Experimentally, LaOF (P4/nmm) has a volume of 16.32 Å³/atom (diffraction). DFT (PBEsol) predicts that tetragonal LaOF (space group P4/nmm) has an average volume per atom of 16 Å^3/atom.
rev-vdW-DF2 predicts that Re4SSeTe6 (space group P3m1) has a calculated density of 9.402 g/cc, a mean nearest-neighbor separation of 2.628 Å, a unit-cell parameter a of 3.549 Å, a c lattice constant of 26.25 Å and an average distance from the Re site to its 6 nearest neighbors of 2.647 Å.
r2SCAN meta-GGA predicts that SrY2Ta2O9 (strontium yttrium tantalum oxide) (space group I4/mmm) (at 4 GPa) has a unit-cell parameter a of 3.892 Å, a c lattice constant of 24.14 Å, a calculated density of 7.003 g/cc and a mean nearest-neighbor separation of 2.069 Å.
PET-OMAD-S (machine-learned potential) gives ordered Zr0.5Hf0.5Si (space group Pmmn) a lowest optical-branch frequency at the BZ center (negative for an imaginary mode) of -112.3 cm^-1.
DFT (PBEsol) predicts that ordered Sc0.75Ga0.25N (space group R-3m) (+2.25% uniaxial strain along [11-20], other dimensions held) has an elastic strain energy of 6.570 meV/atom and a uniaxial stress (tension positive) of 8.783 GPa.
Experimentally, unstrained PbZrO3 (Amm2) has a volume of 14.36 Å³/atom (diffraction). DFT (PBE) gives PbZrO3 (space group Amm2) (-3% biaxial strain in the (001) plane) an average volume per atom of 15 Å^3/atom.
DFT (PBEsol) gives ZnAl2 (space group P-3m1) an average volume per atom of 16 Å^3/atom.
DFT (PBEsol) predicts that Pb3ZrTi2O9 (lead zirconium titanium oxide) (space group P4mm) has an average volume per atom of 13 Å^3/atom.
In experiments on Co (cubic close-packed (fcc), nanocrystalline, Fm-3m), the ordered moment is 1.8 μB (film, 21.6 nm, for Co, 300 K, SQUID magnetometry). WC predicts that Co (space group Fm-3m) (+0.5% uniaxial strain along [111]) has a D(E) averaged from about 0.2 eV below to about 0.2 eV above EF of 1.123 states/eV per atom, a mean Fermi velocity ⟨vF⟩ of 3.870 10⁵ m/s, a spin polarisation of the electronic states near the Fermi level of -73.36 %, a max. atomic spin moment ms of 1.733 Bohr magnetons, an elastic strain energy of 0.255 meV/atom and a uniaxial stress (tension positive) of 2.084 GPa.
DFT (PBEsol) gives ordered NiP0.5As0.5 (space group C2/m) (at 8 GPa) a total DOS at the Fermi energy of 0.417 states/eV per atom.
MACE-MPA-0 (machine-learned potential) predicts that MgSiN2 (space group P3m1) has an average volume per atom of 11 Å^3/atom.
DFT (PBEsol) predicts that a 2D sheet of SbInSe2Te has a mean nearest-neighbor separation of 2.835 Å, a thickness between the outermost atoms of 6.674 Å, a unit-cell parameter a of 4.054 Å and an average distance from the In site to its 6 nearest neighbors of 2.811 Å.
rVV10 gives GeSc4Te7 (space group P-3m1) a calculated smallest valence-to-conduction band gap at the same k-point of 1.028 eV.
DFT (PBEsol) gives Pb2ZrTiO6 (space group Pmm2) an average volume per atom of 14 Å^3/atom.
SevenNet-0 (machine-learned potential) gives NiGeAs (space group F-43m) a heat of formation of -0.2 eV/atom.
r2SCAN meta-GGA gives TlNaBa2I6 (thallium sodium barium iodide) (space group P4/mmm) (on the lattice of TlNaPb2I6) a calculated Eg of 1.9 eV.